VCu (Cmmm, orthorhombic) was studied in r2SCAN+SOC, where its calculated band gap equals 0.00 eV. ordered Al0.25Ga0.75S (C2, monoclinic) was studied in hybrid DFT (HSE06), where its calculated band gap equals 2.35 eV. Within hybrid DFT (HSE06), CsKCd2SPo2 (Cm, monoclinic) (+3.6% biaxial strain in the (001) plane) is found to have a calculated band gap of 1.57 eV. Within DFT (LDA), AuIn2 (Fm-3m, cubic) (+1% biaxial strain in the (110) plane, other dimensions held) is found to have a calculated band gap of 0.00 eV. In experiments on unstrained AuIn2 (Fm-3m), the band gap is 0 eV (a metal, no gap). Ca3Zn2Ga (P4/mmm, tetragonal) (-0.5% biaxial strain in the (100) plane) was studied in HISS, where its calculated band gap equals 0.00 eV. Within rev-vdW-DF2, SnGeBi2Te5 (R3m, rhombohedral) is found to have a calculated band gap of 0.25 eV. CdLaLuSiO6 (R3, rhombohedral) (on the lattice of MgLaLuSiO6) was studied in hybrid DFT (HSE06), where its calculated band gap equals 6.15 eV. Within N12-SX, In3GaSe2S2 (R3m) (-1% biaxial strain in the (0001) plane) is found to have a calculated band gap of 1.82 eV. Within DFT (PBEsol), NiCu2Zn3 (P4/mmm, tetragonal) is found to have a calculated band gap of 0.00 eV. Within hybrid DFT (HSE06), La6MoSe12 (R-3, rhombohedral) is found to have a calculated band gap of 0.54 eV. Within HISS, YCa2SbO6 (R3, rhombohedral) is found to have a calculated band gap of 6.64 eV. YBr3 (R-3) was studied in HSE06+D3(BJ), where its calculated band gap equals 4.86 eV. BaPb3Te4 (Cmmm, orthorhombic) was studied in DFT (LDA), where its calculated band gap equals 0.99 eV. Ga2AlSbAs2 (Cm, monoclinic) was studied in PBEsol+D3, where its calculated band gap equals 0.53 eV. Within hybrid DFT (HSE06), rutile GeO2 (P42/mnm) (-1% uniaxial strain along [001]) is found to have a calculated band gap of 3.81 eV. In the lab, unstrained GeO2 (rutile, P42/mnm) shows a band gap of 4.68 eV (10 K, optical absorption). Cs2MgH4 (I4/mmm) (-1.6% uniaxial strain along [100]) was studied in hybrid DFT (HSE06), where its calculated band gap equals 3.95 eV.